crystal  symmetry  functional  remark  result  measured
CsMgSiTe3  C2/m  DFT-HSE06  -  theoretical least direct gap 2.64 eV; theoretical band gap with spin-orbit coupling 2.54 eV  -
In₂GaAs₃  P3m1, No. 156  DFT-HSE06  -  theoretical least direct gap 0.39 eV; theoretical band gap with spin-orbit coupling 0.27 eV  -
holmium tantalate (HoTaO₄)  P2/c, No. 13  DFT-HSE06  4f levels left out  theoretical least direct gap 6.13 eV  -
Sr₂InGaO₅  Ima2, No. 46  HSEsol  -  theoretical least direct gap 3.06 eV; theoretical band gap with spin-orbit coupling 3.05 eV; density 5.72 g/cm³; energy above competing phases 0 meV/atom  -
Ba₃Sr₆Mg₆Cu₆As₄P₈  C2/m, No. 12  DFT-HSE06  -  theoretical least direct gap 1.38 eV; theoretical band gap with spin-orbit coupling 0.58 eV; energy above competing phases 8 meV/atom  -
Cu3WAsSe3  Pma2  DFT-HSE06  -  theoretical least direct gap 1.47 eV; theoretical band gap with spin-orbit coupling 1.35 eV  -
TlCd₂O₂(BO₃)  P2/m, No. 10  DFT-HSE06  -  theoretical least direct gap 1.79 eV; theoretical band gap with spin-orbit coupling 1.79 eV  -
Ba4Hf3O8(O2)2  C2/c  DFT-HSE06  -  theoretical least direct gap 4.67 eV  -
lanthanum tantalate (LaTaO₄)  Cmc2₁, No. 36  DFT-HSE06  -  theoretical least direct gap 5.02 eV  -
BaV₂O₅(SeO₃)  Pnma, No. 62  DFT-HSE06  -  theoretical least direct gap 3.32 eV; theoretical band gap with spin-orbit coupling 3.25 eV  band gap = 2.13 eV (powder, UV-vis diffuse reflectance)
Ag₄Hg₃Sn₂Se₉  P1, No. 1  DFT-HSE06  -  theoretical least direct gap 1.00 eV  -
Tl₂TiO₅  C2/m, No. 12  DFT-HSE06  -  theoretical least direct gap 1.88 eV; theoretical band gap with spin-orbit coupling 1.83 eV; density 8.73 g/cm³; energy above competing phases 10 meV/atom  -